Simulation summary

| crystal | space group | case | experimental value | method | remark | result |
|---|---|---|---|---|---|---|
| antifluorite K2O | Fm-3m, #225 | uniaxial strain ε = +0.8% along [111] | unstrained K2O (Fm-3m): static permittivity = 16 (at 450 MHz) | GGA-PBEsol | - | static relative permittivity 9 |
| ordered NiSi0.75Ge0.25 | Pm, #6 | uniaxial strain ε = +3% along [100] | - | LAK | doubtful: the k-mesh, or the interpolation on it, may be too coarse | N(E) within ~0.2 eV of EF 0.278 states/eV per atom |
| TlAlSiO4 | P6_3, #173 | - | - | SevenNet-l3i5 (machine-learned potential) | - | E_f -2.5 eV/atom |
| HfNbMo2C2 | P3m1, #156 | - | - | PET-OMat-S (machine-learned potential) | - | lowest Γ-point phonon frequency excluding acoustic modes (imaginary reported as negative) 55.66 cm⁻¹ |
| Ga2Se2Te | - | nanosheet, using the Sb2Se2Te cell parameters | - | GGA-PBEsol | - | electronic DOS g(EF) 0.646 states/eV per atom |
| ScGeSbTe4 | R3m, #160 | (0001) biaxial strain, ε = +2% | - | r²SCAN | doubtful: the gap is so narrow that the bands may be crossed or inverted | theoretical lowest direct band-gap energy E_dir 0.242 eV |
| TiSiC2 | P3m1, #156 | - | - | GGA-PBE | - | theoretical lowest direct band-gap energy E_dir 1.212 eV |
| 1T-HfSe2 | P-3m1, #164 | (0001) biaxial strain, ε = +1% | unstrained HfSe2 (1T, P-3m1): smallest direct gap = 2.02 eV (reflectivity) | GW (G₀W₀@PBE) | - | theoretical lowest direct band-gap energy E_dir 2.049 eV |